First-principles data

ilmenite potassium metaantimonate was studied in r²SCAN, where its volume equals 15.4 Å³ per atom. When KSbO3 (R-3) is measured, the volume is 15.11 Å³/atom (diffraction).
Within r²SCAN, MgSi3 [Pbcm, #57] is found to have a volume of 20.6 Å³ per atom.
Within r²SCAN+rVV10, LaSbSe [Pnma, #62] is found to have a formation enthalpy of -1.63 eV per atom.
Within r²SCAN, Ru2RhO6 [P42/mnm, #136] is found to have a calculated E_g of 0.00 eV.
Within r²SCAN, Fe5OsAl2 [Immm] is found to have a total magnetic moment per atom of 1.60 Bohr magnetons per atom.
NiPd5Hg4 [P4/mmm] was studied in r²SCAN+DMFT at 600 K with a fixed double counting, paramagnetic, where its PM-state E_gap (DMFT) equals 0.0 eV, its largest DMFT instantaneous local moment m_inst along the spin quantisation axis equals 1.05 μB and its largest long-time local moment (z component, paramagnetic DMFT) equals 0.72 μB.
Within r²SCAN, NiTi5Sb3 [P63/mcm, #193] is found to have a bulk modulus B of 129 GPa.
Within r²SCAN, Sc6Ni12Cu6Ga14Ge [R3] is found to have a total magnetic moment per atom of 0.00 Bohr magnetons per atom.